First-principles data

Ga2SeS [P63mc]
functional: PBE+D3(BJ)
cell volume per atom: 23 Å³ per atom

GaAl3As4 [Amm2], +3% uniaxial strain along [100], other dimensions held
functional: CHGNet 0.3.0 (machine-learned potential)
total energy per atom referenced to zero strain: 4.594 meV/atom
tension-positive uniaxial stress: 2.046 GPa

CoZnO2 [P3m1]
functional: DFT-LDA
magnetic moment per atom: 0.7 Bohr magnetons per atom

W3Mo5 [C2/m]
functional: EAM (force field)
cell volume per atom: 16 Å³ per atom

NbSi5C6 [P3m1]
functional: GFN1-xTB (tight binding)
remark: doubtful: the cell is unstable against strain in DFT
Voigt–Reuss–Hill shear modulus: 99.64 GPa
VRH-averaged elastic modulus E: 252.8 GPa
elastic tensor component C<sub>11</sub>: 346.4 GPa
elastic tensor component C<sub>12</sub>: 120.4 GPa
elastic tensor component C<sub>13</sub>: 83.76 GPa
elastic tensor component C<sub>33</sub>: 368.1 GPa

TiNbGe2Si2 [C2], +1.6% biaxial strain in the (100) plane, other dimensions held
functional: DFT (r2SCAN)
average DOS within approximately ±0.2 eV of the Fermi level: 0.296 states/eV per atom

NbYPb<sub>2</sub>O<sub>6</sub> [Fm-3m]
functional: r²SCAN0
calculated energy gap: 4.7 eV

ordered AlP<sub>0.25</sub>As<sub>0.75</sub> [Pmm2], -0.8% biaxial strain parallel to (001)
functional: DFT (PBEsol)
m<sub>e</sub>*: 0.30 mₑ

cubic K3Sb [Fm-3m], at 1.5 GPa
functional: DFT (PBEsol)
remark: without LO-TO splitting
top zone-centre optical mode: 130 cm⁻¹

Ba2ZrSnO6 [P4/mmm], +3% uniaxial strain along [001], other dimensions held
functional: DFT (PBEsol)
remark: doubtful
directional harmonic mean hole mass ⟨1/m<sub>h</sub>*⟩⁻¹: 1.456 mₑ

Cu<sub>3</sub>SbS<sub>4</sub> [I-43m], in the unit cell of Na<sub>3</sub>SbS<sub>4</sub>
functional: DFT (PBEsol)
calculated energy gap: 0.0 eV
measured: unstrained Cu3SbS4 (famatinite, I-42m): band gap 0.74 eV (298 K)

ReWCr<sub>2</sub>Zr<sub>2</sub> [C2/m], in the unit cell of Zr<sub>2</sub>V<sub>2</sub>WRe
functional: DFT (PBEsol)
mean nearest-neighbour (NN) spacing: 2.748 Å
average distance from the Cr site to its 6 nearest neighbors: 2.613 Å

ordered In<sub>0.25</sub>Ga<sub>0.75</sub>Sb<sub>0.75</sub>As<sub>0.25</sub> [Cm]
functional: DFT (PBEsol)
ΔE<sub>f</sub>: -0.1 eV per atom

CdZnS2 [P3m1], +4.5% biaxial strain in the (0001) plane
functional: GLLB-SC
m<sub>e</sub>*: 0.17 mₑ

V<sub>3</sub>B<sub>4</sub> [Immm], +1.6% biaxial strain parallel to (001)
functional: optB88-vdW
average DOS within approximately ±0.2 eV of the Fermi level: 0.447 states/eV per atom
total energy per atom referenced to zero strain: 8.316 meV/atom
average in-plane normal stress (+ tensile, − compressive): 9.601 GPa

ordered Sn<sub>0.25</sub>Ge<sub>0.75</sub>S<sub>0.25</sub>Se<sub>0.75</sub> [Pmm2], uniaxial ε_[001] = +1.5%, ε<sub>⊥</sub> = 0
functional: DFT (PBEsol)
calculated energy gap: 0.0 eV

orthorhombic NiTiSi, +3% strain applied along the [010] axis
functional: DFT (PBE)
cell volume per atom: 13 Å³ per atom
measured: unstrained NiTiSi (Pnma): volume 13.19 Å³/atom (diffraction)

InS, sheet, +1.6% biaxial strain in its plane
functional: PET-OMat-S (machine-learned potential)
total energy per atom referenced to zero strain: 3.850 meV/atom
average in-plane stress σ<sub>2D</sub> (+ tensile, − compressive): 1.123 N/m

PdPtCo<sub>2</sub> [Cmmm], FM state
functional: DFT (PBE)
cell volume per atom: 13 Å³ per atom

zinc-blende BP [F-43m], +0.8% biaxial strain in the (001) plane
functional: PBE0@PBE
calculated E<sub>g</sub>^dir: 4.813 eV
measured: BP (F-43m): smallest direct gap 4.25 eV (film, photo- and electroreflectance)

ordered CdS<sub>0.5</sub>Se<sub>0.5</sub> [R-3m]
functional: optB88-vdW
ΔE<sub>f</sub>: -0.6 eV per atom

MgNaHBr<sub>2</sub> [Pmmm], under 1.5 GPa pressure
functional: DFT (r2SCAN)
calculated E<sub>g</sub>^dir: 4.868 eV

Cr<sub>2</sub>MnO<sub>4</sub> [F-43m], +1% biaxial strain parallel to (001)
functional: SevenNet-0 (machine-learned potential)
cell volume per atom: 11 Å³ per atom
measured: unstrained Cr2MnO4 (Fd-3m): volume 10.72 Å³/atom (diffraction)

Al2NP [R3m]
functional: DFT (PBEsol)
lattice constant a: 3.447 Å
c: 17.43 Å
mass density: 2.749 g cm⁻³
mean nearest-neighbour (NN) spacing: 2.027 Å
min. P–1NN distance: 2.252 Å
distance from P to its farthest first-shell neighbor: 2.343 Å

Ga4PN3 [P-43m], +1% biaxial strain in the (111) plane
functional: GFN1-xTB (tight binding)
cell volume per atom: 15 Å³ per atom

In<sub>2</sub>Sc<sub>2</sub>YN<sub>5</sub> [Immm], -2% biaxial strain parallel to (100)
functional: DFT (PBE)
directional harmonic mean hole mass ⟨1/m<sub>h</sub>*⟩⁻¹: 0.582 mₑ

Bi-I, shear strain of +1.5% between the [1-100] and [0001] directions
functional: revPBE+D3(BJ)
total energy per atom referenced to zero strain: 0.698 meV/atom
shear stress component: 0.414 GPa

MgCd5S6 [P31m]
functional: DFT (PBEsol)
calculated E<sub>g</sub>^dir: 1.422 eV

CaIn2Si2 [P4mm], +1% biaxial strain in the (001) plane
functional: DFT (r2SCAN)
remark: doubtful
average DOS within approximately ±0.2 eV of the Fermi level: 0.162 states/eV per atom

AuPd<sub>6</sub>Mg [P4/mmm]
functional: DFT (PBEsol)
ΔE<sub>f</sub>: -0.3 eV per atom

HgCaC<sub>2</sub>O<sub>6</sub> [R-3]
functional: SevenNet-0 (machine-learned potential)
lowest optical phonon frequency at Γ (imaginary shown as negative): 79.60 cm⁻¹

GaAlO3 [R3], +3% biaxial strain in the (0001) plane
functional: HSE06@PBE
calculated energy gap: 5.0 eV
measured: GaAlO3 (alloy, R-3c): band gap 6.45 eV (film, XPS energy-loss onset)